Computed values

When AlInO2Cl2 (Pmm2) is calculated with rVV10, the volume is 17.5 Å³ per atom.

When ZrGeO4 (C2221) is calculated with DFT-PBEsol, the theoretical band-gap energy is 4.84 eV.

When HfBe2 (P6/mmm) is calculated with r²SCAN+SOC, the density of states N(E) averaged over approximately E$_{F}$ ± 0.2 eV is 0.489 states/eV per atom and the average Fermi velocity is 5.477 10⁵ m/s.

When orthorhombic mercury(II) oxide (biaxially strained by -1% in the (001) plane) is calculated with rVV10, the theoretical smallest valence-to-conduction band gap at the same k-point is 1.391 eV.

We ran DFT-PBEsol on TaAs2 (P6222) (at 10 GPa) and found that its volume is 15.5 Å³ per atom.

We ran DFT-r2SCAN on orthorhombic Ta$_{2}$TiCN$_{2}$ (Ama2) and found that its electron-phonon coupling strength λ is 1.133 and its electron mean free path λ (300 K) is 2.906 nm.

When monoclinic Li$_{2}$PbI$_{4}$ (C2/m) is calculated with LAK (remark: doubtful: it includes the strain energy of another functional's geometry), the formation energy per atom is -1.27 eV atom⁻¹.

When BaYAgTe3 (Cmcm) is measured, the volume is 31.42 Å³/atom (diffraction). When orthorhombic BaYAgTe$_{3}$ (Cmcm) is calculated with DFT-PBEsol, the volume is 30.9 Å³ per atom.

When orthorhombic Zn$_{4}$GaSi (Pmmm) is calculated with SG4, the formation energy per atom is 0.09 eV atom⁻¹.

We ran optB86b-vdW on orthorhombic V$_{6}$Pd$_{2}$CuAu (Amm2) (-1% uniaxial strain parallel to [001]) and found that its density of states N(E) averaged over approximately E$_{F}$ ± 0.2 eV is 0.876 states/eV per atom.

Measurements on unstrained BeO (P42/mnm) find a = 4.75, c = 2.47 Å (diffraction). Measurements on unstrained BeO (rutile, P42/mnm) find a density of 2.69 g/cm³ (high-temperature form, above about 2050 C). When tetragonal BeO (beryllium oxide) (P4$_{2}$/mnm) (biaxially strained by +2.4% in the (100) plane) is calculated with DFT-r2SCAN, the lattice parameter c is 2.750 Å, the volumetric mass density is 2.820 g/cm³, the mean nearest-neighbour distance is 1.639 Å, the shortest O–X distance (X in the first shell) is 1.639 Å, the first-shell O bond distance (max.) is 1.701 Å and the strain along the (100) plane normal is -1.644 %.

We ran DFT-HSE06 on tetragonal AgCu (P4/nmm) (same cell size and shape as RhCu) and found that its theoretical band-gap energy is 0.00 eV.

We ran DFT-r2SCAN on tetragonal CoCuAl$_{2}$ (P4/mmm) (same cell size and shape as TiCuAl$_{2}$) and found that its density of states N(E) averaged over approximately E$_{F}$ ± 0.2 eV is 0.353 states/eV per atom, its average Fermi velocity is 6.140 10⁵ m/s, its degree of spin polarisation around E$_{F}$ is -37.23 %, its largest atomic spin magnetic moment is 1.365 μB, its direction-averaged Drude plasma frequency is 5.898 eV and its unscreened plasma energy in the basal plane is 5.502 eV.

When orthorhombic La$_{2}$AuAg$_{3}$ (Pmm2) (P = 1 GPa) is calculated with vdW-DF-cx, the volume is 22.8 Å³ per atom.

When orthorhombic Ir$_{2}$PdLi$_{3}$ (Cmmm) is calculated with SevenNet-0 (machine-learned potential), the volume is 13.1 Å³ per atom.

We ran SevenNet-0+D3(BJ) (machine-learned potential) on monoclinic KLiMg$_{3}$O$_{4}$ (Cm) (remark: without LO-TO splitting) and found that its ω$_{max}$(Γ) is 629 cm-1.